PbSi$_{3}$ [P3m1] | PBEsol | density of states within about 0.4 eV of the Fermi level 0.210 states/eV per atom
NiCo$_{2}$HfSi$_{5}$ [P3m1] | r²SCAN+rVV10 | density of states within about 0.2 eV of the Fermi level 0.353 states/eV per atom
ordered K$_{0.25}$Rb$_{0.75}$LiTe [I4mm], -1.5% (001) biaxial strain, out-of-plane dimension fixed | WC | electron effective mass 0.23 electron masses
tetragonal Cs$_{2}$TaBr$_{4}$I$_{2}$ [I4/mmm, No. 139] | PBEsol+SOC (remark: doubtful: a missing or small moment may come from starting with too little spin, or none) | density of states within about 0.2 eV of the Fermi level 0.936 states/eV per atom
Sn$_{4}$AgNi$_{2}$ [R$\bar{3}$m] | PBEsol | volume 19.5 Å³ per atom
Zn$_{2}$MgO$_{3}$ [P3m1], ε = +2.4% along [11$\bar{2}$0], all other strain components zero | DSH | theoretical band gap 4.35 eV; vs measured: Zn2MgO3 (alloy, P63mc): band gap = 3.99 eV (film, optical transmission)
ZnPb$_{5}$Se$_{6}$ [C2/m], +3% strain applied along the [001] axis | r²SCAN | hole mass (harmonic mean over directions) 0.340 m_e | energy relative to the unstrained cell 3.597 meV/atom | uniaxial stress, positive in tension 1.328 GPa
cubic perovskite BaNbO3 [Pm-3m] | r²SCAN | Poisson's ratio (Hill average) 0.270 | longitudinal speed of sound in a polycrystal 6.901 km/s | transverse speed of sound in a polycrystal 3.875 km/s | elastic Debye temperature 535.5 K
Al$_{2}$HfF$_{8}$ [C2/m], +2% (010) biaxial strain, out-of-plane dimension fixed | HSE06 | theoretical smallest direct gap 4.051 eV | hole mass (harmonic mean over directions) 1.911 m_e | energy relative to the unstrained cell 4.472 meV/atom | mean in-plane stress, positive in tension 3.039 GPa
Pd$_{2}$SrSi$_{2}$ [P4/nmm] | PBEsol | density of states within about 0.2 eV of the Fermi level 0.457 states/eV per atom
ZrSrPI [R3m] | r²SCAN | formation energy -1.25 eV per atom
scheelite-type strontium molybdate(VI) [I4$_{1}$/a] | HSE06 | volume 14.8 Å³ per atom; vs measured: volume = 14.71 Å³/atom (diffraction)